DFT results

Q: What does GGA-PBEsol give for Fe2CoNiGe8 in Immm (-0.8% biaxial strain in the (010) plane)?
A: The volume is 16.2 A^3/atom.

Task: estimate the PET-MAD-S 1.6 (machine-learned potential) result for HfTiN2 in No. 166.
Answer: volume 10.6 A^3/atom

Q: What does r²SCAN give for Ti2CaBaO6 in No. 25 (biaxial ε∥ = -2.4%, (100) plane)?
A: The volume is 11.9 A^3/atom.

In experiments on RbAuS2O8 (P-1), the volume is 14.54 Å³/atom (diffraction).
Q: What does GGA-PBEsol give for RbAuS2O8 in P-1?
A: The volume is 15.2 A^3/atom.

Task: estimate the PET-MAD-S 1.6 (machine-learned potential) result for ZnAg2SiS4 in No. 7 (under an applied pressure of 6 GPa).
Answer: volume 19.2 A^3/atom

Experiment gives unstrained CuAu3 (Pm-3m) a volume of 17.07 Å³/atom (diffraction).
Task: estimate the EAM (force field) result for L12 CuAu3 (biaxial ε∥ = +2%, (110) plane).
Answer: volume 15.5 A^3/atom

Q: What does r2SCAN+D3(BJ)-ATM give for PdBaS2O in No. 63?
A: The volume is 20.0 A^3/atom.

When C4H6I2N2Zn (Cmcm) at ambient pressure is measured, the volume is 17.37 Å³/atom (220 K, diffraction).
Q: What does r2SCAN+D3(BJ)-ATM give for C4H6I2N2Zn in No. 63 (under an applied pressure of 1 GPa)?
A: The volume is 15.6 A^3/atom.

In experiments on ZrS (P4/nmm), the volume is 19.88 Å³/atom (diffraction).
Task: estimate the LDA result for rock salt ZrS.
Answer: volume 16.9 A^3/atom

Task: estimate the HSE result for HgCaBaAs2 in No. 36.
Answer: volume 28.4 A^3/atom

Q: What does r²SCAN give for In2PdY6 in No. 189?
A: The volume is 28.3 A^3/atom.

Task: estimate the PET-OMat-S (machine-learned potential) result for VTi4C2N3 in No. 160.
Answer: volume 9.7 A^3/atom

Task: estimate the r²SCAN result for NaAc2FeS6 in Fm-3m.
Answer: volume 21.7 A^3/atom

Task: estimate the SevenNet-0 (machine-learned potential) result for Ni3Au8 in C2/m.
Answer: volume 16.3 A^3/atom

Q: What does r2SCAN+rVV10 give for MgZn2Cl6 in C2/m?
A: The volume is 21.3 A^3/atom.

Task: estimate the GGA-PBEsol result for Co3WTa in No. 9.
Answer: volume 12.6 A^3/atom

Task: estimate the PET-OMat-S (machine-learned potential) result for RhBa3C3N3 in No. 176 (uniaxial [11-20] strain of +0.8%).
Answer: volume 22.4 A^3/atom

Task: estimate the r²SCAN result for AuVSe2 in R-3m (at 15 GPa).
Answer: volume 17.0 A^3/atom

In the lab, RuO2 (P42/mnm) shows a volume of 10.45 Å³/atom (diffraction).
Task: estimate the GFN1-xTB (tight binding) result for RuO2 in No. 136.
Answer: volume 10.5 A^3/atom

Task: estimate the r²SCAN result for AlCdSbTe in No. 160.
Answer: volume 32.0 A^3/atom

Q: What does PET-OMat-S (machine-learned potential) give for Ba3Au2P4 in C2/m?
A: The volume is 25.7 A^3/atom.

Q: What does GGA-PBEsol give for CdZnGeSe4 in I-4?
A: The volume is 24.7 A^3/atom.

Task: estimate the GGA-PBEsol result for Ti3LiO6 in No. 8.
Answer: volume 10.2 A^3/atom

Task: estimate the HSE06+D3 result for YGaN2 in No. 164.
Answer: volume 14.1 A^3/atom